crystal	space group	system	method	remark	calculated E$_{gap}$ [eV]	lab value
Al$_3$AsTe$_3$	C222$_1$	-	HSE06	-	1.72	-
rhombohedral perovskite mercury titanate	R3c	-	r2SCAN+rVV10	-	1.84	-
wurtzite magnesium selenide	P6$_3$mc	-	HSE06	-	3.66	MgSe (zinc blende, F-43m): band gap = 4.05 eV (300 K)
TaNbO$_5$	Pnma	-	HSE06	-	3.75	-
LiZn$_6$Mo$_{16}$TcO$_{56}$	P1	-	HSE06	-	2.46	-
CaSnF$_6$	R$\bar{3}$	-	r2SCAN	-	6.68	-
CsGe4BSe10	I-4	-	HSE06	-	2.74	-
LiSnN	P6$_3$mc	-	HSE06	-	1.38	-
lanthanum nitride	P4/nmm	-	HSE06	-	0.71	-
In18Ga17Sn2P35	Pmm2	no spin	r2SCANh	-	0.60	-
TaRh$_5$Bi$_2$	I4/mmm	-	r2SCAN	-	0.00	-
AgNiAlBr6 (silver nickel aluminum bromide)	R3	-	HSE06	-	3.19	-
BiGaO$_3$	R$\bar{3}$	-	HSE06	-	3.99	-
CdBe$_4$Te$_5$	P2$_1$	-	an optimally tuned hybrid with spin-orbit coupling	-	2.90	-
Ba$_4$O(O$_2$)$_3$	C2/m	-	DD-RSH-CAM with spin-orbit coupling	-	5.75	-
YBe2	P6/mmm	-	r2SCAN	-	0.00	-
Cs$_3$Ta$_2$As$_4$O$_{12}$Cl	C2/m	-	HSE06	-	4.09	-
RaNb$_2$O$_6$	Fd$\bar{3}$m	-	HSE06	-	4.57	-
KNdCl$_4$	P4/mmm	-	HSE06	4f levels left out	4.87	-
La$_{12}$OsMo$_{11}$N$_{36}$	P1	-	HSEsol	-	1.28	-
Hf4InN	P2/m	-	HSE06	-	0.00	-
LiTaO2	P63/mmc	start: HSE06	G₀W₀@HSE06 with spin-orbit coupling	-	2.81	-
Zn$_4$PoSe$_3$	I$\bar{4}$2m	-	HSE06	-	1.72	-
KBiSe$_2$	C2/c	-	G0W0 with spin-orbit coupling	-	1.23	KBiSe2 (R-3m): band gap = 1.09 eV (powder, diffuse reflectance)